Computed values

[DFT (LDA)] Ga4AlSb5 (No. 44): G_Hill = 34.11 GPa, VRH-averaged elastic modulus E = 85.10 GPa, Poisson's ratio (Voigt–Reuss–Hill average) = 0.247, empirically predicted hardness HV = 5.151 GPa, polycrystalline longitudinal elastic wave velocity vl = 4.321 km/s
[PET-OMat-S+D3(BJ) (machine-learned potential)] Mg2SnSiN4 (No. 7): G_Hill = 68.12 GPa, VRH-averaged elastic modulus E = 176.2 GPa, Poisson's ratio (Voigt–Reuss–Hill average) = 0.293, polycrystalline longitudinal elastic wave velocity vl = 7.376 km/s, speed of sound (shear waves, polycrystal) = 3.990 km/s, Debye temperature (elastic) = 575.9 K
[PET-OMat-S (machine-learned potential)] Zr4PtPd3Si2Ge2 (No. 6): G_Hill = 77.33 GPa, VRH-averaged elastic modulus E = 199.0 GPa, highest zone-center phonon frequency of the computed cell = 342.0 1/cm, formation energy referenced to the Pm phases of Zr4PtPd3Si4 and Zr4PtPd3Ge4 = -4.904 meV/atom
[CHGNet 0.3.0 (machine-learned potential)] In2AlGaN4 (Pm): G_Hill = 45.19 GPa, VRH-averaged elastic modulus E = 122.2 GPa, formation energy referenced to the Pmn21 phases of InGaN2 and InAlN2 = -2.893 meV/atom, Poisson's ratio (Voigt–Reuss–Hill average) = 0.352, empirically predicted hardness HV = 6.824 GPa, polycrystalline longitudinal elastic wave velocity vl = 5.775 km/s
[MACE-MPA-0 (machine-learned potential)] Co4HfZrSi2Ge2 (No. 38): G_Hill = 80.35 GPa, VRH-averaged elastic modulus E = 208.5 GPa, highest zone-center phonon frequency of the computed cell = 407.6 1/cm, formation energy referenced to the Cmmm phases of Co4HfZrSi4 and Co4HfZrGe4 = 0.99 meV/atom
[PET-OMAD-S+D3(BJ) (machine-learned potential)] TiSn2S6 (No. 12): G_Hill = 28.61 GPa, VRH-averaged elastic modulus E = 71.58 GPa
[DFT (r2SCAN)] NaLi2TlTe3 (P4/mmm): G_Hill = 9.51 GPa, VRH-averaged elastic modulus E = 25.49 GPa
[PET-OMat-S (machine-learned potential)] TiNiAl4 (No. 38): G_Hill = 68.55 GPa, VRH-averaged elastic modulus E = 170.7 GPa, Poisson's ratio (Voigt–Reuss–Hill average) = 0.245, polycrystalline longitudinal elastic wave velocity vl = 7.088 km/s, speed of sound (shear waves, polycrystal) = 4.120 km/s, Debye temperature (elastic) = 555.6 K
[SevenNet-0 (machine-learned potential)] Ag4B3C (No. 187): G_Hill = 19.66 GPa, VRH-averaged elastic modulus E = 55.71 GPa, highest zone-center phonon frequency of the computed cell = 1434 1/cm, Poisson's ratio (Voigt–Reuss–Hill average) = 0.417
[DFT-PBE] In2Ga2P3As (No. 35): G_Hill = 37.07 GPa, VRH-averaged elastic modulus E = 93.09 GPa, Poisson's ratio (Voigt–Reuss–Hill average) = 0.256, empirically predicted hardness HV = 5.597 GPa, polycrystalline longitudinal elastic wave velocity vl = 4.957 km/s, speed of sound (shear waves, polycrystal) = 2.840 km/s
[PET-OMat-S (machine-learned potential)] Ru2GeSi (P4/mmm): G_Hill = 95.28 GPa, VRH-averaged elastic modulus E = 250.7 GPa, elastic stiffness coefficient c11 = 439.7 GPa, elastic stiffness coefficient c12 = 117.4 GPa, elastic stiffness coefficient c13 = 126.1 GPa, elastic stiffness coefficient c33 = 418.5 GPa
[PET-MAD-S 1.6 (machine-learned potential)] TiVGe2 (No. 44) (remark: doubtful: it relaxed to a cell whose proportions differ from the given one's by over 8%): G_Hill = 55.16 GPa, VRH-averaged elastic modulus E = 144.3 GPa, Poisson's ratio (Voigt–Reuss–Hill average) = 0.308, polycrystalline longitudinal elastic wave velocity vl = 5.474 km/s, speed of sound (shear waves, polycrystal) = 2.883 km/s, Debye temperature (elastic) = 386.9 K
[PET-OMat-S+D3(BJ) (machine-learned potential)] Na2Se2S (No. 36): G_Hill = 12.88 GPa, VRH-averaged elastic modulus E = 33.40 GPa, highest zone-center phonon frequency of the computed cell = 334.8 1/cm, formation energy referenced to the Cmc21 phases of Na2S3 and Na2Se3 = 36.17 meV/atom, Poisson's ratio (Voigt–Reuss–Hill average) = 0.296, polycrystalline longitudinal elastic wave velocity vl = 3.596 km/s
[MACE-MPA-0 (machine-learned potential)] MgBe3O4 (No. 8): G_Hill = 82.84 GPa, VRH-averaged elastic modulus E = 214.1 GPa, highest zone-center phonon frequency of the computed cell = 829.0 1/cm, formation energy referenced to the P63mc phases of BeO and MgO = 132.8 meV/atom, Poisson's ratio (Voigt–Reuss–Hill average) = 0.292, polycrystalline longitudinal elastic wave velocity vl = 9.924 km/s
[SevenNet-l3i5 (machine-learned potential)] Pb5SSe4 (No. 71): G_Hill = 21.84 GPa, VRH-averaged elastic modulus E = 56.70 GPa, Poisson's ratio (Voigt–Reuss–Hill average) = 0.298, polycrystalline longitudinal elastic wave velocity vl = 3.122 km/s, speed of sound (shear waves, polycrystal) = 1.673 km/s, Debye temperature (elastic) = 180.1 K
[PET-MAD-S 1.6 (machine-learned potential)] In3Al2P3As2 (No. 160): G_Hill = 32.48 GPa, VRH-averaged elastic modulus E = 83.70 GPa, elastic stiffness coefficient c11 = 113.6 GPa, elastic stiffness coefficient c12 = 44.76 GPa, elastic stiffness coefficient c13 = 36.63 GPa, elastic stiffness coefficient c33 = 130.6 GPa
[MACE-MPA-0 (machine-learned potential)] DyLaRu6BC3 (No. 187): G_Hill = 91.43 GPa, VRH-averaged elastic modulus E = 242.7 GPa, highest zone-center phonon frequency of the computed cell = 609.5 1/cm
[DFT (LDA)] GeSb2SeTe3 (No. 160): G_Hill = 29.46 GPa, VRH-averaged elastic modulus E = 72.88 GPa, elastic stiffness coefficient c11 = 92.85 GPa, elastic stiffness coefficient c12 = 25.25 GPa, elastic stiffness coefficient c13 = 30.87 GPa
[DFT-PBE] Zn2Hg2S3Se (No. 25): G_Hill = 21.47 GPa, VRH-averaged elastic modulus E = 57.15 GPa, highest zone-center phonon frequency of the computed cell = 282.6 1/cm, Poisson's ratio (Voigt–Reuss–Hill average) = 0.331, polycrystalline longitudinal elastic wave velocity vl = 3.743 km/s, speed of sound (shear waves, polycrystal) = 1.882 km/s
[MACE-MPA-0 (machine-learned potential)] BiSbAsPO10 (No. 1): G_Hill = 32.82 GPa, VRH-averaged elastic modulus E = 82.95 GPa, highest zone-center phonon frequency of the computed cell = 941.2 1/cm, formation energy referenced to the P-1 phases of BiSbAs2O10 and BiSbP2O10 = 1.287 meV/atom
[PET-OMat-S (machine-learned potential)] Ge5Si7 (No. 8): G_Hill = 54.53 GPa, VRH-averaged elastic modulus E = 131.1 GPa, Poisson's ratio (Voigt–Reuss–Hill average) = 0.202, empirically predicted hardness HV = 8.234 GPa
[SevenNet-l3i5 (machine-learned potential)] TiVO4 (Pc): G_Hill = 78.36 GPa, VRH-averaged elastic modulus E = 206.5 GPa
[MACE-MPA-0 (machine-learned potential)] fcc gold: G_Hill = 19.48 GPa, VRH-averaged elastic modulus E = 55.76 GPa, elastic stiffness coefficient c11 = 151.0 GPa, elastic stiffness coefficient c12 = 127.3 GPa, elastic stiffness coefficient c44 = 27.17 GPa, highest zone-center phonon frequency of the computed cell = 129.2 1/cm [observed: shear modulus 27.8 GPa (298 K), Young's modulus 78 GPa (293 K), C11 186 GPa (single crystal, 298 K, adiabatic), C12 161 GPa, C44 42 GPa (fcc)]
[DFT-PBE] Si2SnGe (No. 25): G_Hill = 43.12 GPa, VRH-averaged elastic modulus E = 105.4 GPa, formation energy referenced to the Pmma phases of SiGe and SiSn = 13.27 meV/atom
[PET-OMat-S+D3(BJ) (machine-learned potential)] Ga5Sb4As (No. 82): G_Hill = 31.04 GPa, VRH-averaged elastic modulus E = 77.95 GPa, elastic stiffness coefficient c11 = 87.85 GPa, elastic stiffness coefficient c12 = 32.01 GPa, elastic stiffness coefficient c13 = 39.45 GPa, elastic stiffness coefficient c33 = 81.44 GPa
[MACE-MPA-0+D3(BJ) (machine-learned potential)] scandium aluminate (No. 148): G_Hill = 99.36 GPa, VRH-averaged elastic modulus E = 256.2 GPa, elastic stiffness coefficient c11 = 359.6 GPa, elastic stiffness coefficient c12 = 158.3 GPa, elastic stiffness coefficient c13 = 118.0 GPa, elastic stiffness coefficient c33 = 324.2 GPa [observed: ScAlO3 (perovskite, Pnma): shear modulus 140 GPa (isotropic aggregate)]
[PET-OMat-S+D3(BJ) (machine-learned potential)] In4Sb4SeSTe10 (No. 1): G_Hill = 10.55 GPa, VRH-averaged elastic modulus E = 28.68 GPa, highest zone-center phonon frequency of the computed cell = 218.3 1/cm, formation energy referenced to the Cm phases of In2Sb2SeTe5 and In2Sb2STe5 = 0.231 meV/atom, Poisson's ratio (Voigt–Reuss–Hill average) = 0.360
[PET-OMat-S (machine-learned potential)] InGa3N2As2 (No. 42): G_Hill = 41.58 GPa, VRH-averaged elastic modulus E = 107.4 GPa, highest zone-center phonon frequency of the computed cell = 488.7 1/cm, formation energy referenced to the P-4m2 phases of Ga2NAs and In2NAs = 5.530 meV/atom, Poisson's ratio (Voigt–Reuss–Hill average) = 0.291, empirically predicted hardness HV = 6.278 GPa
[SevenNet-0 (machine-learned potential)] KLaZrSnO6 (No. 139): G_Hill = 77.01 GPa, VRH-averaged elastic modulus E = 197.6 GPa, highest zone-center phonon frequency of the computed cell = 764.3 1/cm
[SevenNet-0 (machine-learned potential)] Al5N2P2As (No. 160): G_Hill = 33.27 GPa, VRH-averaged elastic modulus E = 89.22 GPa, elastic stiffness coefficient c11 = 114.9 GPa, elastic stiffness coefficient c12 = 62.40 GPa, elastic stiffness coefficient c13 = 75.87 GPa, elastic stiffness coefficient c33 = 235.9 GPa
[Stillinger-Weber (force field)] ZnCdS2 (P-4m2): G_Hill = 33.41 GPa, VRH-averaged elastic modulus E = 87.05 GPa, formation energy referenced to the F-43m phases of ZnS and CdS = 18.29 meV/atom, Poisson's ratio (Voigt–Reuss–Hill average) = 0.303, polycrystalline longitudinal elastic wave velocity vl = 5.106 km/s, speed of sound (shear waves, polycrystal) = 2.715 km/s
[PET-OMat-S (machine-learned potential)] TaNbC2 (No. 123): G_Hill = 167.2 GPa, VRH-averaged elastic modulus E = 423.3 GPa, formation energy referenced to the Fm-3m phases of TaC and NbC = -2.469 meV/atom